LiInS2 (P3m1) by PBE+D3(BJ) => hole mass (harmonic mean over directions) 0.846 m_e
orthorhombic SnHfO4 (#65) by PET-OMat-S (machine-learned potential) => volume 13 Å³ per atom
tetragonal AuNaTe (#129) by PBE => lowest optical phonon at the zone centre (negative if imaginary) -38.25 cm⁻¹
trigonal ordered Cd0.5Zn0.5O (#156), biaxially strained by +1.2% in the (0001) plane by PBEsol (remark: without LO-TO splitting) => top optical phonon 525 cm⁻¹
monoclinic NiCoFe2B4 (#6), biaxially strained by +1% in the (001) plane by PBE => volume 8 Å³ per atom
monoclinic ordered Ge0.1Si0.9 (#8), uniaxial strain ε = -1% along [010] by LAK => mean electron mass 0.28 electron masses
trigonal MoAlN2 (#164) by PET-OMat-S (machine-learned potential) => volume 9 Å³ per atom
In3Ga2Sb5 (R3m), +1.5% biaxial strain in the (0001) plane by PBE (remark: doubtful) => density of states within about 0.2 eV of the Fermi level 0.039 states/eV per atom
CrCl3, sheet, +3% biaxial strain in its plane by MS2 => electron affinity 4.4 eV
rhombohedral AlSc2Y2N5 (#166) by MACE-MPA-0+D3(BJ) (machine-learned potential) => volume 12 Å³ per atom
hexagonal Ti6BSi2 (#189), [1-100]–[0001] shear strain: +3% by PBE => density of states at the Fermi level 0.613 states/eV per atom, energy relative to the unstrained cell 4.869 meV/atom, shear stress 3.529 GPa
hexagonal gallium antimonide (GaSb) (#194) by LDA => calculated band gap 0.0 eV [measured: GaSb (F-43m): band gap 0.67 eV]